rock-salt thorium monoarsenide was studied in r2SCAN+rVV10, where its compression modulus equals 109 GPa. In experiments on ThAs (Fm-3m), the bulk modulus is 118 GPa (high-pressure X-ray diffraction).

Within r2SCAN+U+rVV10, Cs3MnBr5 in I4/mcm is found to have a compression modulus of 14 GPa.

Within r2SCAN+U, Al3CrO6 in R-3 is found to have a compression modulus of 250 GPa.

B5C2 in C2 was studied in r2SCAN, where its compression modulus equals 266 GPa.

Ti2W3C3 in C2/m was studied in r2SCAN, where its compression modulus equals 302 GPa.

TiMoAl6 in P4/mmm was studied in r2SCAN, where its compression modulus equals 134 GPa.

MgAl2GeO6 in R-3 was studied in r2SCAN, where its compression modulus equals 232 GPa.

V4Mo2O13 in P1 was studied in r2SCAN+U, where its compression modulus equals 69 GPa.

Within r2SCAN, FeScO3 in Pnma is found to have a compression modulus of 197 GPa.

Within r2SCAN, TiNiH3 in Cmcm is found to have a compression modulus of 164 GPa.

Ti3Si in P42/n was studied in r2SCAN, where its compression modulus equals 132 GPa.

Within r2SCAN, Hf4CrNi3As4 in Pm is found to have a compression modulus of 163 GPa.